crystal  space group  system  method  remark  highest phonon wavenumber at q = 0 (without LO–TO splitting) [cm^-1]  expt.
3R-tungsten disulphide  R3m, no. 160  -1.6% uniaxial strain along [1-100]  optB88-vdW  without LO-TO splitting  427  WS2 (P63/mmc): highest zone-centre phonon 438 cm⁻¹ (at 300 K, by infrared reflectance, on a pressed pellet)